First-principles data

rev-vdW-DF2 run on W₃MoS₈ (space group Pm), nanosheet, 1-layer-thick film finished: orientationally averaged effective hole mass (harmonic average) = 0.463 m₀
HSE06 run on Fr₂AgAuCl₆ (1 0 0) surface (space group I4/mmm), thickness t = 7.2 Å finished: conduction band minimum below the vacuum level = 4.62 eV
r2SCAN+D3(BJ)-ATM run on ZrSnTe4 (space group P2/m), sheet, 1 layer finished: work function Φ = 5.43 eV
r²SCAN run on LaNiRuGe₂ (1 0 0) surface (space group I4̄m2), thickness t = 10.2 Å finished: electronic density of states near the Fermi level (within about 0.2 eV) = 0.427 states/eV per atom
r2SCAN+D3(BJ)-ATM run on TaSn₂ (space group Fddd) finished: electronic density of states near the Fermi level (within about 0.4 eV) = 0.467 states/eV per atom
HSE06 run on tantalum(V) oxide (Ta₂O₅) (space group Cmmm) finished: calculated maximum gap around the Fermi energy = 3.653 eV, calculated highest occupied to lowest unoccupied eigenvalue gap = 3.653 eV; vs observed: Ta2O5 (phase not stated): band gap = 4.2 eV (300 K)
r2SCAN-L run on Sc₄HfN₄ (space group R3̄m), neutral vacant Hf site (VHf), 36-atom supercell finished: electronic density of states near the Fermi level (within about 0.4 eV) = 0.315 states/eV per atom
r²SCAN run on Sc8P2TeSeS4 (space group C2/m) finished: ΔEf = -1.85 eV per atom
r²SCAN run on Ga2NP (space group P-4m2), As substituting for N, 1 in 8 finished: unit cell dimension a = 3.605 Å, lattice parameter c = 9.897 Å, average of the 4 shortest interatomic distances from the doping site = 2.362 Å, change in average atomic volume = 4.633 %
r2SCAN+SOC run on Cd4Zn3SeS6 (space group C2), middle pair (remark: doubtful: it includes the strain energy of another functional's geometry) finished: pair interaction energy (negative = attractive) = 0.005 eV
r²SCAN run on Ag3Cu3Al (space group R3m) finished: unit cell dimension a = 2.793 Å, lattice parameter c = 45.41 Å
HISS run on In₃PAs₂ (101̄0) surface (space group P3̄m1), thickness t = 6.8 Å finished: calculated band gap Eg = 0.00 eV; vs observed: bulk In3PAs2 (alloy, F-43m): band gap = 0.7 eV (0 K, transmission edge and photoluminescence)
rev-vdW-DF2 run on In₂Al₂AsSb₃ (space group P1), neutral Al-on-As antisite (AlAs), 32-atom supercell finished: calculated maximum gap around the Fermi energy = 0.324 eV, calculated highest occupied to lowest unoccupied eigenvalue gap = 0.000 eV
GGA-PBEsol run on PtAu₁₁Zn₄ (space group R3m) (remark: doubtful) finished: electronic density of states near the Fermi level (within about 0.4 eV) = 0.346 states/eV per atom
HSE06+D3(BJ) run on α-triniobium octabromide finished: electronic density of states near the Fermi level (within about 0.4 eV) = 0.251 states/eV per atom
GGA-PBEsol run on Hf5ZrRu6 (space group Cmmm), (010) surface, 6.8 Å film finished: work function Φ = 4.48 eV
HSE06 run on Y2Al3Si2 (space group C2/m) finished: electronic density of states near the Fermi level (within about 0.4 eV) = 0.238 states/eV per atom
r²SCAN run on IrIn₂ (1 0 0) surface (space group I4/mcm), thickness t = 12.8 Å finished: work function Φ = 4.12 eV
r²SCAN run on SrCo₂PAs (1 0 0) surface (space group I4mm), thickness t = 5.7 Å finished: electronic density of states near the Fermi level (within about 0.2 eV) = 0.534 states/eV per atom, spin polarization near the Fermi level = -43.26 %, highest spin moment of any atom = 0.938 μB
PET-OMat-S (machine-learned potential) run on Cd3Sn2PbAs3Sb3 (space group Cm) finished: volume per atom = 33.3 Å3/atom
HSE06 run on CrPd₄ (1 1 0) surface (space group I4/m), thickness t = 4.3 Å (remark: not the ground state) finished: calculated band gap Eg = 0.00 eV
AM05 run on cubic dimagnesium silicide, Se incorporated on the Mg sublattice (SeMg), 1-in-16 replacement finished: calculated highest occupied to lowest unoccupied eigenvalue gap = 0.018 eV
HISS run on Ta5VCN5 (space group P3m1), W substituting for V, 1 in 4 finished: electronic density of states near the Fermi level (within about 0.4 eV) = 0.167 states/eV per atom
r²SCAN run on Sc₄RhPd₂Ag (101̄0) surface (space group R3̄m), thickness t = 5.3 Å finished: surface energy = 1.44 J/m²
MACE-MPA-0 (machine-learned potential) run on tantalum triselenide (TaSe₃) (space group P2₁/m), Pt incorporated on the Ta sublattice (PtTa) (site 2 of 2), 1-in-8 replacement (remark: doubtful: it includes the strain energy of another functional's geometry) finished: energy of substitution = 2.66 eV
vdW-DF2 run on RbC₂N₂I₃ (space group Pmmn), Se incorporated on the I sublattice (SeI) (1-fold site), 1-in-12 replacement finished: total spin moment per cell = 1.013 μB, highest spin moment of any atom = 0.307 μB
LDA run on Y₄P₃Se (space group I4/mmm), neutral native P interstitial (Pᵢ), 32-atom supercell finished: electronic density of states near the Fermi level (within about 0.4 eV) = 0.255 states/eV per atom
HSE06 run on lautite (CuAsS) (space group Pnma), (110) surface, 7.1 Å film finished: IP = 5.26 eV
HSE06 run on Pt₃B₂ (space group R3̄c) (remark: doubtful: it includes the strain energy of another functional's geometry) finished: ΔEf = -0.33 eV per atom
r²SCAN run on SrNi₄In₂ (1 0 1) surface (space group I4/mcm), thickness t = 5.5 Å finished: surface energy = 1.14 J/m²
r2SCAN+rVV10 run on kesterite copper zinc tin sulphide, Mn incorporated on the Zn sublattice (MnZn), 1-in-4 replacement finished: total spin moment per cell = 5 μB, highest spin moment of any atom = 4.248 μB
PET-OMat-S (machine-learned potential) run on YMoN₃ (space group Ama2) finished: incompressibility = 131 GPa